Simulation summary

formula	symmetry	case	method	remark	result	measured
Pb5S4Se2Sn	C2/m, #12	[010] axis strained uniaxially by +1.5%	r²SCAN	-	CBM effective mass 0.16 m_e	-
NbO4Sc	P-4m2, #115	same cell size and shape as YNbO4	HSEsol	-	theoretical E_gap 3.21 eV	unstrained NbO4Sc (monoclinic wolframite-type, P2/c): band gap = 4.8 eV (powder, UV-vis diffuse reflectance)
GaInMgO4	R3m, #160	-	GGA-PBEsol	-	CBM effective mass 0.24 m_e	-
SnWS4	P2/m	-	rev-vdW-DF2	-	DOS within ~0.2 eV of EF 0.270 states/eV per atom	-
AuBa2S4Sb	Pmmm, #47	under 1.5 GPa pressure	GGA-PBE	doubtful: it relaxed to a cell whose proportions differ from the given one's by over 8%	DOS within ~0.2 eV of EF 0.115 states/eV per atom	-
LaBiTi2O6	P4/mmm	on the lattice of LaBiAl2O6	GGA-PBE	-	DOS within ~0.2 eV of EF 0.525 states/eV per atom	-
Al8AsP7	R3m, #160	-1.5% (0001) biaxial strain	GGA-PBE	-	strain along the (0001) plane normal 0.786 %	-
VWMoS6	-	sheet	LDA	-	DOS within ~0.2 eV of EF 0.461 states/eV per atom	-